DFT results

Crystal  Symmetry  System  Functional  Remark  Result  expt.
As2 Ba3 La1  Immm  (100) surface, 9.3 Å thick film  PBEsol  -  work function 2.2 eV  -
Mo1 Se4 Te4 W3  Pmm2  As_Te (next to 1 Mo and 2 W), 1 out of 8  LDA  -  theoretical largest energy gap near the Fermi level 0.291 eV; theoretical ε(lowest unoccupied) − ε(highest occupied) 0.000 eV  -
rutile-type chromium dioxide  -  (100) surface, 11.0 Å thick film  PET-OMat-S (machine-learned potential)  -  surface formation energy 1.2 J/m^2  -
ZrSi2  Cmcm  (001) surface, 7.4 Å film  PBE  -  electronic density of states near the Fermi level (within about 0.2 eV) 0.405 states/eV per atom  -
RbSO2F  P21/m  (001) surface, 13.6 Å film  PBEsol  -  ionisation energy 6.3 eV  -
Al1 Ga1 P1 Sb1  R3m  (11-20) surface, 8.2 Å thick film  PBEsol  -  theoretical band gap E_g 0.8 eV  -
Al1 As2 Ga1  P3m1  (11-20) surface, 4.0 Å thick film  PBEsol  -  surface formation energy 0.6 J/m^2  -
GaAlSbAs  Pm  -  LDA  -  atomic volume 25 Å3/atom  -
HZO  I-4m2  (100) surface, 6.0 Å thick film  PBEsol  -  average distance from each atom to its closest neighbor 1.982 Å; slab thickness d between the centres of the outermost atoms 4.832 Å; minimum atomic pair distance r_min 1.904 Å  -
hafnium titanate  P21212  (010) surface, 5.1 Å thick film  rev-vdW-DF2  doubtful: it includes the strain energy of another functional's geometry  surface formation energy 1.3 J/m^2  -
O5 Ti1 W1  Pmn21  (100) surface, 3.8 Å thick film  WC  -  EA 4.3 eV  -
MnZnO2  P-6m2  -  PBEsol  not the ground state  atomic volume 12 Å3/atom  -
Si5 Sn1  P21/m  Vac_Si× (site 3 of 5), supercell of 24 atoms  r²SCAN  -  theoretical ε(lowest unoccupied) − ε(highest occupied) 0.000 eV  -
Al1 Cu2 F8 In1  Immm  -  BLYP  -  formation energy from the elements -2.4 eV atom⁻¹  -
Cu2 Sc1 Y1  P4/mmm  -  PBE  -  theoretical band gap E_g 0.0 eV  -
Re4As6S3  R3m  Nb substituting for Re (next to 3 As, 3 Re and 3 S), 1 in 8  MACE-MPA-0 (machine-learned potential)  -  energy of substitution -0.5 eV  -
Al2 Nb1 Ni1  I-4m2  Sn_Al (site 1 of 2), 1 out of 18  PBE  -  electronic density of states near the Fermi level (within about 0.4 eV) 0.837 states/eV per atom  -
Cr1 H2 O2  Cmc21  -  rVV10  not the ground state; doubtful: the gap is so narrow that the bands may be inverted  effective mass of electrons 0.57 mₑ  -
O6 Si2 Ti1  C2  -  r²SCAN  -  mean bond length at the Si site for 4-fold coordination 1.620 Å  -
niobium diarsenide  C2/m  -  HSE06  -  theoretical band gap E_g 0.0 eV  band gap 0 eV (a metal, no gap)
Sb4Se3Te3  Cm  -  r²SCAN  -  theoretical smallest direct gap 0.239 eV  -
alpha-CdSO4  Pmn21  (100) surface, 9.9 Å film  HSE06@PBE  -  EA 4.4 eV  -
S2 Se1 Sn3  P-3m1  Sn_S×, vs. pure elements, 24 atoms/cell  r²SCAN  doubtful: it includes the strain energy of another functional's geometry  E_form 2.1 eV  -
GaBP2  R3m  Al substituting for Ga, 1 in 7  LDA  -  lattice parameter along the a axis 3.487 Å; unit cell dimension c 17.51 Å; average bond length at the dopant site (4 nearest neighbors) 2.266 Å; atomic volume change ΔΩ/Ω_0 0.229 %  -
hafnium oxide  -  film with its surfaces parallel to the (100) planes, t ≈ 10 Å, outermost O atoms replaced with Se  AM05  -  EA 4.9 eV  -
Au7 Cu1  Fm-3m  Vac_Au× (next to 12 Au), 32-atom cell, Au-rich growth conditions  PBE  -  E_form 0.2 eV  -
Nb1 O4 Ti1  Cmmm  (010) surface, 6.7 Å thick film  LDA  -  electronic density of states near the Fermi level (within about 0.2 eV) 0.666 states/eV per atom  -
awaruite (Ni3Fe)  -  (111) surface, 6.0 Å thick film  EAM (force field)  -  surface formation energy 1.7 J/m^2  -
Pt1 Te1  R-3m  two-dimensional crystal, thickness of 3 layers  LDA  -  electronic density of states near the Fermi level (within about 0.2 eV) 0.493 states/eV per atom  -
Cd1 Cl4 Mg1  -  Vac_Mg× in a sheet, supercell of 24 atoms  HSE03  -  ionisation energy 8.6 eV  -
Ge3SSeTe  Cm  (010) surface, 6.0 Å film  LAK  -  EA 4.1 eV  -
filled skutterudite LaFe4P12  -  P_Fe×, vs. pure elements, 34 atoms/cell  MACE-MPA-0 (machine-learned potential)  -  E_form 2.4 eV  -